With PBE+D3(BJ), we obtain for tungsten disulphide (space group No. 164) a volume per atom of 17.3 Å^3/atom. In experiments on WS2 (R3m), the volume is 17.74 Å³/atom (diffraction). With PBE+D3, we obtain for ordered Cd0.5Zn0.5S0.5Se0.5 (space group No. 25) a volume per atom of 23.7 Å^3/atom.